Simulation summary

Calculations on the (001) facet of tetragonal Al2AgSbSe2 (I-4m2) with r2SCAN+rVV10 yield an ionisation energy of 5.10 eV.
Calculations on trigonal Cu2Ge2MoTe5 (P312) with r2SCAN+rVV10 yield a formation energy of -0.06 eV atom⁻¹.
With the learned potential PET-MAD, at its own relaxed structure and not DFT's, we obtain for trigonal Ta6Mg3O11 (P-3m1) a volume after relaxation with a machine learning potential of 11.79 Å^3/atom, a formation energy from a machine learning potential at its own optimized geometries of -2.659 eV atom⁻¹ and a MLIP energy above competing phases (MLIP-relaxed structures) of 34 meV/atom.
With DFT-PBEsol, we obtain for orthorhombic Ru5Fe3Ba2K2As4P4 (Cmm2) a crystallographic density Dx of 6.19 g cm⁻³, an energy above the convex hull of competing phases of 50 meV/atom and a DOS at the Fermi level of 0.47 per eV per atom.
With DFT-r2SCAN, we obtain for monoclinic VRuYO6 (P2/c) a computed band gap of 0.00 eV.
With r2SCAN+D4, we obtain for W26S53 (P1) a crystallographic density Dx of 7.12 g cm⁻³.
Calculations on monoclinic copper(II) metavanadate (C2) with a test of r2SCAN+U's magnetic order (no splitting calculated) (remark: not an altermagnet) yield an average altermagnetic spin splitting (HSE06) of 0.000 eV.
With G0W0 with the Bethe-Salpeter equation (from r2SCAN), we obtain for orthorhombic NbSbO4 (Pna21) a lowest direct excitonic transition energy from G₀W₀ and the Bethe–Salpeter equation of 3.96 eV and a computed exciton binding energy Eb accounted for in the optical band gap of 0.41 eV.
Calculations on monoclinic Ti3Fe8O18 (C2/m) with LDA+U yield a spin-spiral rotation angle per unit length (generalized Bloch theorem) of 305 ° per nm.
With r2SCAN+U, we obtain for V5SiO8 (F-43m) a formation energy of -2.50 eV atom⁻¹.
With DFT-r2SCAN, we obtain for Cu4ZnO3 (Pmmm) a formation energy of -0.73 eV atom⁻¹.
With DFT-r2SCAN, we obtain for rhombohedral GaScO (R-3) a crystallographic density Dx of 5.12 g cm⁻³, an energy above the convex hull of competing phases of 83 meV/atom, an atomisation energy per atom of 5.52 eV atom⁻¹ and a DOS at the Fermi level of 0.12 per eV per atom.
Calculations on trigonal Ta3N3SeS2 (P-31m) with B3LYP yield a formation energy of -1.13 eV atom⁻¹.
Calculations on orthorhombic cobalt(II) pyrovanadate (Fdd2) with r2SCAN+U yield a mean atomic volume of 12.7 Å^3/atom. As measured, Co2V2O7 (P21/c) has a volume of 11.71 Å³/atom (diffraction).
With DFT-r2SCAN, we obtain for Tl2MoO6 (P21/c) a crystallographic density Dx of 8.24 g cm⁻³, an energy above the convex hull of competing phases of 18 meV/atom and an atomisation energy per atom of 4.33 eV atom⁻¹.
With DFT-HSE06, we obtain for N2S3Cl (C2/m) a computed band gap of 1.65 eV.